First-principles data

GGA-PBEsol predicts that cubic CsI (cesium iodide) [Fm-3m, No. 225] ((001) biaxial strain, ε = +1.5%) has a calculated band gap of 3.8 eV. In experiments on CsI (Pm-3m), the band gap is 6.14 eV (at 9 K, by three-photon spectroscopy, on a single crystal).
GGA-PBE predicts that monoclinic RuPtGeSi [P21, No. 4] ((010) biaxial strain, ε = -0.75%) has a lattice constant a of 4.829 Å, a lattice constant b of 4.876 Å, a lattice constant c of 4.855 Å, a density of 11.53 g/cm³, a mean distance to the nearest neighbour of 2.524 Å and a shortest distance from Pt to its first shell of neighbours of 2.507 Å.